## NbV (Pm-3m), on the lattice of NbW
DFT-PBEsol results
calculated band gap: 0.00 eV

## Li₂SnWTe₆ (R3)
DFT-PBE results
calculated band gap: 0.00 eV

## MgNi₂P (Pnma), -0.5% uniaxial strain along [001]
DFT-PBE results
calculated band gap: 0.00 eV

## copper iodide (CuI) (P4/nmm)
GW (G₀W₀@PBE) results
calculated band gap: 2.30 eV
observed: CuI (F-43m): band gap = 3.1 eV (approximate value)

## ordered Ge₀.₅Si₀.₅O₂ (Cmmm), -0.75% uniaxial strain along [100]
PBE0@PBE results
calculated band gap: 5.85 eV

## H₃TeCCl₃ (P2₁/c)
PBEsol+D3 results
calculated band gap: 2.87 eV

## Sn4GeSiO8 (P3m1)
mBJ results
calculated band gap: 1.93 eV

## CuPt-ordered Ga2PAs (R3m), at 1 GPa
DFT-PBE results
calculated band gap: 0.82 eV
observed: Ga2PAs (alloy, F-43m) at ambient pressure: band gap = 2.0 eV (300 K)

## Pt₂TlS₃ (P-3m1), +1.5% biaxial strain in the (0001) plane
HSE06@PBE results
calculated band gap: 1.59 eV

## CdZnW₂O₈ (P2)
PBE0@PBE results
calculated band gap: 5.41 eV

## cubic double perovskite cesium silver indium bromide
DFT-r2SCAN results
calculated band gap: 0.76 eV
observed: optical gap = 2.36 eV (powder, diffuse reflectance)

## AlB₅N₆ (P-6m2)
DFT (LDA) results
calculated band gap: 2.29 eV

## vacancy-ordered double perovskite cesium platinum iodide, on the lattice of Rb2PtI6
DFT-PBE results
calculated band gap: 0.48 eV
observed: unstrained Cs2PtI6 (Fm-3m): optical gap = 1.3 eV (powder, UV-vis-NIR with integrating sphere)

## Ti2VC3 (I4/mmm)
DFT-PBEsol results
calculated band gap: 0.00 eV

## NaCl-type rubidium iodide
HSE06@PBE results
calculated band gap: 4.83 eV
observed: band gap = 6.1 eV (rocksalt)

## ordered GaP₀.₂As₀.₈ (I-4), +0.75% biaxial strain in the (001) plane
PBE0 results
calculated band gap: 1.80 eV
observed: GaP0.2As0.8 (alloy, F-43m): band gap = 1.67 eV (polycrystal, 1e+17 carriers per cm³, 300 K, direct, electroreflectance)

## ZrReS₄ (P-6m2)
PBE+D3(BJ) results
calculated band gap: 0.00 eV

## YAlO3 (R-3c), +1.5% uniaxial strain along [0001], other dimensions held
DFT-r2SCAN results
calculated band gap: 5.75 eV

## tin dioxide (SnO₂) (P6₂22)
PW91 results
calculated band gap: 2.02 eV
observed: SnO2 (phase not stated): band gap = 3.6 eV (macroscopic bulk)

## CuPt-ordered In2PAs (R3m)
revPBE results
calculated band gap: 0.18 eV

## CdTeMoO₆ (P-42₁m), -1.5% biaxial strain in the (001) plane
HSE06@PBE results
calculated band gap: 4.45 eV
observed: unstrained CdTeMoO6 (tetragonal, P-421m): band gap = 3.59 eV

## Cu₄NBr (P-43m)
PBE0 results
calculated band gap: 2.71 eV

## CuPt-ordered InAlP2 (R3m)
GW (G₀W₀@PBEsol) results
calculated band gap: 1.96 eV
observed: Al0.5In0.5P (alloy, F-43m): smallest direct gap = 2.61 eV (film, 6e+17 carriers per cm³, p-type cladding layer in laser structure, photoreflectance)

## TiTaGeSi₃ (C222), -4.5% biaxial strain in the (010) plane, other dimensions held
DFT-PBEsol results
calculated band gap: 0.00 eV

## PtNi₃Si₄ (Pm), +1% biaxial strain in the (001) plane
DFT-PBE results
calculated band gap: 0.00 eV

## manganese chromite (MnCr₂O₄) (Fd-3m)
DFT (LDA) results
calculated band gap: 0.71 eV
observed: band gap = 2.5 eV (single crystal, 10 K, optical conductivity onset from reflectivity)

## cesium fluorosilicate (Cs₂SiF₆) (Fm-3m)
HSE06@PBE results
calculated band gap: 9.47 eV

## Ga₂AlN₃ (Imm2), +1% uniaxial strain along [010]
DFT-PBEsol results
calculated band gap: 2.36 eV
observed: Ga2AlN3 (alloy, P63mc): band gap = 4.09 eV (film, photoluminescence peak)

## ordered AlP₀.₅As₀.₅ (Cm)
PBE0 results
calculated band gap: 2.83 eV

## HfRu2VO8 (P-4m2)
DFT-PBEsol results
calculated band gap: 0.00 eV

## ordered MnSe₀.₅Te₀.₅ (C222)
DFT-PBE results
calculated band gap: 1.02 eV
observed: MnSe0.5Te0.5 (alloy, P63mc): band gap = 2.7 eV (film, UV-visible optical transmission)

## HfZr₂TiO₈ (P2)
PBEsol+U results
calculated band gap: 3.19 eV